Mn3Ni2 in P4/mmm; GGA-PBEsol (remark: doubtful); heat of formation: 0.07 eV atom⁻¹
Fe2MnCo5Al4 in I4/mmm; r2SCAN+rVV10; atomic volume: 11.8 Å³/atom
Cd<sub>2</sub>MgSe<sub>4</sub>Zn in No. 156; GGA-PBEsol (remark: without LO-TO splitting); highest-frequency Γ mode without LO–TO splitting: 296 cm^-1
In5GaP2Sb4 in Cm; r²SCAN; max. Γ phonon freq. (computed cell): 313.2 cm^-1
GeLa<sub>2</sub>N<sub>2</sub>Ru<sub>4</sub>Si<sub>3</sub> in No. 38; LDA; electronic density of states near the Fermi level (within about 0.4 eV): 0.407 states/eV per atom
Hf2CoZnGe2 in P3m1; GGA-PBEsol; resistivity ρ at 300 K: 106.0 μΩ cm
CCuIrY<sub>2</sub> in No. 123, on the lattice of Y2IrAuC; r²SCAN; electronic density of states near the Fermi level (within about 0.2 eV): 0.291 states/eV per atom; isotropically averaged Drude plasma energy: 3.926 eV; free-carrier plasma energy in the ab plane: 3.792 eV; unscreened plasma frequency along c: 4.181 eV; product of resistivity and electron mean free path, averaged over directions: 20.51 10⁻¹⁶ Ω m²; ρλ perpendicular to the c-axis: 22.31 10⁻¹⁶ Ω m²
kesterite Ag<sub>2</sub>Se<sub>4</sub>SiZn; r²SCAN; a: 5.979 Å; c-axis length: 10.80 Å; crystal density: 5.378 g/cm3; avg. NN distance r<sub>NN</sub>: 2.404 Å; mean Se–neighbor distance (4 nearest neighbors): 2.517 Å
AlCu<sub>2</sub>Ni in No. 123; HSE06 (remark: doubtful: it includes the strain energy of another functional's geometry); heat of formation: -0.28 eV atom⁻¹
STi<sub>2</sub> in No. 194; LDA; atomic volume: 15.1 Å³/atom [measured: STi2 (Pnnm): volume 14.72 Å³/atom (diffraction)]
HfPt<sub>4</sub>W in No. 47; HSE06; heat of formation: -0.76 eV atom⁻¹
Bi<sub>2</sub>GeSeTe<sub>3</sub> in No. 160; r2SCAN+rVV10 (remark: without LO-TO splitting); highest-frequency Γ mode without LO–TO splitting: 182 cm^-1
ordered Ba<sub>0.5</sub>Ca<sub>0.5</sub>Si<sub>2</sub> in No. 164; GGA-PBEsol; elastic stiffness coefficient c<sub>33</sub>: 69.79 GPa; elastic stiffness coefficient c<sub>44</sub>: 48.64 GPa; isotropically averaged Drude plasma energy: 3.720 eV; free-carrier plasma energy in the ab plane: 4.096 eV; unscreened plasma frequency along c: 2.822 eV; product of resistivity and electron mean free path, averaged over directions: 25.05 10⁻¹⁶ Ω m²
CuSn in No. 191; optB86b-vdW; heat of formation: 0.05 eV atom⁻¹
AgCuGa<sub>2</sub>Se<sub>4</sub> in No. 121; vdW-DF-cx; theoretical VBM–CBM gap: 0.00 eV
AsGa<sub>4</sub>N<sub>3</sub> in No. 8; r²SCAN; atomic volume: 13.9 Å³/atom